Calculated properties

Crystal, Symmetry, Case, Theory, Remark, Result, measured
wolframite-type nickel molybdate, P2/c, -, r2SCAN+U, without scattering by spins, "a-axis lattice thermal conductivity κ_lat at room temperature (r2SCAN+U, phonon BTE) 7.49 W/m·K; r2SCAN+U phonon thermal conductivity in the b direction at room temperature from the Boltzmann transport equation 6.18 W/m·K; κ_L along c at room temperature (r2SCAN+U, phonon BTE) 11.78 W/m·K; largest eigenvalue of κ_lat (r2SCAN+U, phonon BTE, T = 300 K) 11.78 W/m·K; average lattice thermal conductivity of the isotopically pure crystal at room temperature (BTE, r2SCAN+U) 8.63 W/m·K", -
Li2IrIn8, P4/mmm, -, DFT-r2SCAN, -, calculated electronic band gap 0.00 eV, -
NbW3, Fm-3m, -, DFT-r2SCAN, -, incompressibility 284 GPa, -
TbBiSe3, R3m, -, DFT-r2SCAN, 4f moments left out, net magnetic moment μ 0.00 μB/atom, -
Dy2CO, C2/c, -, DFT-r2SCAN, -, formation energy -1.99 eV/atom, -
V5Mo, P-3m1, -, "Meep, on r2SCAN", -, wire grid polarizer contrast ratio at 365 nm 44.5 dB; 365 nm transmittance as a wire-grid polarizer 62 %, -
Mg2InSbO6, R3, temperature: 300, "Boltzmann equation in PET-MAD, on a structure that the potential relaxed and DFT didn't", -, "average lattice thermal conductivity at room temperature from the Boltzmann transport equation with a machine-learned potential 9.83 W/m·K; κ_L along the highest-κ_L direction (BTE, MLIP, 300 K) 9.84 W/m·K; smallest eigenvalue of κ_lat (ML potential, phonon BTE, T = 300 K) 9.79 W/m·K; ratio of κ_L along the most conductive direction to that along the least conductive at room temperature (Boltzmann transport, ML interatomic potential) 1.01; average isotopically pure lattice thermal conductivity at room temperature (BTE, machine-learning potential) 9.89 W/m·K; mean frequency-normalised phonon linewidth at room temperature from MLIP-based Boltzmann transport 1.31 %", -
phenacite-type zinc germanate(3-1-21) slab, -, -, DFT-r2SCAN, -, specific surface energy 1.12 J m⁻², -
Mg4Sb2O9, P-3c1, -, DFT-HSE06, -, calculated electronic band gap 4.93 eV, -
SmInS3, Pmc21, -, Boltzmann equation in the hybrid HSE06, -, "coherence fraction κ_C/κ_L at room temperature (HSE06, BTE) 4.91 %; highest-to-lowest directional ratio of lattice thermal conductivity κ_l at room temperature obtained by solving the BTE with HSE06 2.38; κ_L along the lowest-κ direction at room temperature (HSE06, BTE) 1.65 W/m·K; avg. phonon linewidth/frequency (300 K, BTE, HSE06) 2.49 %; orientation-averaged phonon thermal conductivity at room temperature calculated with the HSE06 hybrid functional 2.8 W/m·K", -
CrSb2S4Br, C2/m, -, DFT-r2SCAN, -, largest local moment 2.78 μB; J_s 0.00 T; energy change from FM to the most stable non-FM ordering -2 meV per magnetic atom, -
LaGeSbO6, P312, -, "r2SCAN, harmonic", -, "r2SCAN frequency of the lowest optical mode at Γ (negative values denote imaginary frequencies) 120 cm-1; largest vibrational wavenumber at the Brillouin-zone centre (r2SCAN, LO shift omitted) 704 cm-1; DFT (r2SCAN) frequency of the lowest-lying period-doubling lattice mode (imaginary taken as negative) 37 cm-1; frequency of the most unstable phonon mode from r2SCAN (negative, or 0 if all modes are stable) 0 cm-1; upper limit of the r2SCAN phonon spectrum 722 cm-1; average phonon frequency (r2SCAN) 379 cm-1", -
ordered inverse spinel zinc orthotitanate, -, -, "r2SCANh, of the electrons alone, at long wavelengths", -, Δn 0.007; optical refractive index 2.123, Zn2TiO4 (Fd-3m): refractive index = 2.17 (at 589 nm)
ScNi5, P6/mmm, -, DFT-r2SCAN, -, average interband ε_2 from 800 to 2500 nm 48.8; ⟨σ_abs⟩/V over the 700–1350 nm band for a small sphere in H₂O 4.1 μm² per μm³; ⟨σ_abs⟩/V over the 400–700 nm band for a small sphere in H₂O 15.3 μm² per μm³, -
betaII-lithium iron silicate, -, -, r2SCANh, -, mean atomic volume 10.2 Å3/atom, volume = 10.44 Å³/atom (diffraction)
sodium hexafluorotitanate (Na2TiF6), P321, -, Boltzmann equation in r2SCAN, -, average phonon linewidth-to-frequency ratio at room temperature from the Boltzmann transport equation with r2SCAN 8.06 %, -
AuCu3-type YTl3(110) slab, Pm-3m, -, DFT-r2SCAN, -, electron work function 3.80 eV, -
CaLaMgTaO6, Pc, -, derived from first-order quasi-harmonic phonons in HSE06 (with r2SCAN's k-mesh correction), -, thermoelastic relaxation strength at room temperature (HSE06) 12.40 parts per thousand, -
V2SiO5, P-1, -, DFT-HSE06, -, calculated electronic band gap 2.99 eV, -
HfZr4N, C2/c, -, isotropic Eliashberg theory in r2SCAN, -, T_c obtained from the isotropic Eliashberg equations with the r²SCAN functional 0.2 K, -
MgGa2SnN4, I-42m, -, DFT-r2SCAN, -, formation energy -0.53 eV/atom, -
Hf2In5, P4/mbm, -, DFT-r2SCAN, -, mean atomic volume 23.2 Å3/atom, -
Sm2Pd2In, P4/mbm, -, "phonons alone in r2SCAN, at 300 K", -, r2SCAN electron mean free path at room temperature 5.0 nm, -
Li2PbGeS4, I-42m, "temperature: 600, bands: hse06, carriers: holes, doping: 19", "strained cells' levels (r2SCAN, without spin-orbit coupling)", -, valence-band deformation potential 0.9 eV, -